- trigonal PdAl2Ge2 (space group P-3m1): PET-OMat-S (machine-learned potential) volume per atom 18 Å^3/atom
- hexagonal BaAu5 (space group P6/mmm): MACE-MPA-0 (machine-learned potential) volume per atom 23 Å^3/atom; vs experimental value: volume = 21.23 Å³/atom (diffraction)
- trigonal Al3Pt2 (space group P-3m1): r2SCAN+rVV10 DOS near EF (about ±0.2 eV) 0.167 states/eV per atom
- monoclinic TiMo3Ge8 (space group Pm), -3% uniaxial strain along [100]: AM05 DOS near EF (about ±0.4 eV) 0.375 states/eV per atom
- hexagonal InScO3 (space group P6_3/mmc), on the lattice of InGaO3: PBE (remark: doubtful) harmonic mean of the directional hole effective masses 1.296 mₑ
- tetragonal La2TiGaO6 (space group P4/mmm), at 15 GPa: r2SCAN+D3(BJ)-ATM net spin moment 0.1 Bohr magnetons per atom
- HfZr2TiO8 (space group P-4m2), at 8 GPa: MACE-MPA-0 (machine-learned potential) volume per atom 11 Å^3/atom
- orthorhombic trinickel boride (space group Pnma), at 3 GPa: optB88-vdW volume per atom 9 Å^3/atom; vs experimental value: Ni3B (Pnma) at ambient pressure: volume = 9.48 Å³/atom (293 K, diffraction)
- WMoSe4 (space group P-6m2): rev-vdW-DF2 volume per atom 21 Å^3/atom
- triclinic CuFeV4O12 (space group P-1), -1% uniaxial strain along [100]: LDA unit-cell edge length a 4.977 Å, lattice constant b 6.609 Å, unit-cell parameter c 7.006 Å, ρ 4.088 g/cm3, mean nearest-neighbour distance 1.721 Å, minimum first-shell coordination distance d_min of O 1.644 Å
- tetragonal Ce2FeAlO6 (space group P4/mmm): PBE DOS near EF (about ±0.2 eV) 1.669 states/eV per atom, spin polarization around the Fermi energy 68.98 %, largest on-site spin moment 1.818 Bohr magnetons
- rhombohedral ordered ScTa0.5Nb0.5Se3 (space group R3), +2% biaxial strain in the (0001) plane: PBE volume per atom 23 Å^3/atom
- tetragonal Ba2TiRuO6 (space group P4/mmm): SevenNet-l3i5 (machine-learned potential) volume per atom 13 Å^3/atom
- trigonal ordered Ga0.5Al0.5P (space group P3m1): GLLB-SC (remark: doubtful) electron effective mass 0.37 mₑ
- trigonal Hf3ReS4Se4 (space group P3m1), at 4 GPa: PBE+D3(BJ) net spin moment 0.0 Bohr magnetons per atom
- Cd2Si2P3I3 (space group Cm), at 4 GPa: LDA DOS near EF (about ±0.2 eV) 0.351 states/eV per atom
- rhombohedral ordered Sn0.4Ge0.6Se0.6Te0.4 (space group R3m), +2.4% uniaxial strain along [010], other dimensions held: PET-OMAD-S (machine-learned potential) elastic strain energy 3.465 meV per atom, σ_uniaxial (tensile > 0) 1.825 GPa
- trigonal ordered Cd0.5Zn0.5Se (space group P3m1): PBE+D3 volume per atom 25 Å^3/atom
- rhombohedral MgRe4O8 (space group R-3m): PBEsol ρ 10.37 g/cm3, mean nearest-neighbour distance 2.070 Å, unit-cell edge length a 5.421 Å, unit-cell parameter c 16.93 Å, mean bond length between the Re site and its 6 nearest neighbours 2.075 Å
- tetragonal NbWO5 (space group I4mm): r2SCAN DOS near EF (about ±0.2 eV) 0.272 states/eV per atom
- wurtzite SiGe (space group P63mc): GFN1-xTB (tight binding) volume per atom 23 Å^3/atom
- Sr2NbZrO6 (space group P4/mmm): SevenNet-0 (machine-learned potential) volume per atom 14 Å^3/atom
- cubic cobalt zirconium hexafluoride, +2% biaxial strain in the (110) plane: LDA DOS near EF (about ±0.2 eV) 0.935 states/eV per atom, spin polarization around the Fermi energy -100 %, largest on-site spin moment 2.685 Bohr magnetons
- monoclinic Ir2B3 (space group C2/m), -1.5% uniaxial strain along [001]: r2SCAN unit-cell edge length a 10.47 Å, lattice constant b 3.188 Å, unit-cell parameter c 6.050 Å, ρ 13.71 g/cm3, mean nearest-neighbour distance 2.014 Å, minimum first-shell coordination distance d_min of B 1.835 Å